Computed values

Within GGA-PBEsol, Mg₂SnS₃ [Immm] (remark: doubtful) is found to have a static ε_r of 45.5.

As measured, SnP3 (R-3m) has a = 7.378, c = 10.512 Å (diffraction) and a density of 4.1 g/cm³ (273 K). SnP₃ [R3̄m] was studied in GGA-PBE, where its lattice parameter a equals 7.460 Å, its lattice parameter c equals 10.77 Å, its density equals 4.061 g/cm^3, its average nearest-neighbor distance ⟨d_NN⟩ equals 2.354 Å, its shortest P–X distance (X in the first shell) equals 2.236 Å and its distance from P to its farthest first-shell neighbor equals 2.236 Å.